DFT results

Within HSE12, Cu3Ga in I4/mmm is found to have a mean atomic volume of 13 Å³/atom.
Within PBEsol0, LiAuH2 in R-3m is found to have a mean atomic volume of 10 Å³/atom.
AuBiOTe in Cmme (external pressure of 1.5 GPa) was studied in hybrid DFT (HSE06), where its mean atomic volume equals 21 Å³/atom.
YAl3N4 in Pmm2 was studied in SevenNet-0 (machine-learned potential), where its mean atomic volume equals 12 Å³/atom.
Within DFT (r2SCAN), YC8 in P6/mmm is found to have a mean atomic volume of 10 Å³/atom.
Within MACE-MPA-0 (machine-learned potential), Rb2TlInO4 in P2/m (-1% biaxial strain in the (010) plane) is found to have a mean atomic volume of 17 Å³/atom.
Nb2WCN2 in Pm was studied in DFT (LDA), where its mean atomic volume equals 10 Å³/atom.
K2ZnO2 in I4/mmm was studied in DFT-PBEsol, where its mean atomic volume equals 20 Å³/atom.
ZrTiPd in P4/nmm ((001)-plane biaxial strain: +0.8%) was studied in optPBE-vdW, where its mean atomic volume equals 18 Å³/atom.
Within vdW-DF-cx, LiGeN in P6_3mc is found to have a mean atomic volume of 12 Å³/atom.
MoRu2IrAl2 in I4mm was studied in vdW-DF-cx, where its mean atomic volume equals 14 Å³/atom.
Pb3Sn2Se2Te3 in Imm2 was studied in PET-MAD-S 1.6 (machine-learned potential), where its mean atomic volume equals 32 Å³/atom.
Within DFT (r2SCAN), RhSn2 in I4/mcm is found to have a mean atomic volume of 20 Å³/atom. Experiment gives RhSn2 (I4/mcm) a volume of 19.37 Å³/atom (diffraction).
La2O in P6_3mc was studied in DFT-PBEsol, where its mean atomic volume equals 25 Å³/atom.
HfVI6 in C2/m was studied in r²SCAN+D3(BJ), where its mean atomic volume equals 38 Å³/atom.
Within r²SCAN+rVV10, CdHg2Te3 in Cmc2_1 is found to have a mean atomic volume of 35 Å³/atom.
Within r²SCAN+SOC, Zr4PtGe in I422 is found to have a mean atomic volume of 20 Å³/atom.
Within BEEF-vdW, MgSnTe2 in P3m1 is found to have a mean atomic volume of 36 Å³/atom.
Within HSE12s, Mg2Sc2Cu3Zn in P-4m2 is found to have a mean atomic volume of 17 Å³/atom.
Within PET-OMat-S (machine-learned potential), YNiSi2 in R-3m is found to have a mean atomic volume of 17 Å³/atom.
CdIrNiPb in F-43m was studied in DFT-PBEsol, where its mean atomic volume equals 17 Å³/atom.
InGa3N4 in P-4m2 (+2.25% uniaxial strain along [100]) was studied in DFT-PBEsol, where its mean atomic volume equals 12 Å³/atom.
Within DFT (LDA), Fe3As2 in P-3m1 is found to have a mean atomic volume of 12 Å³/atom.
Within DFT-PBEsol, NaRb2TlCl6 in R-3 is found to have a mean atomic volume of 29 Å³/atom.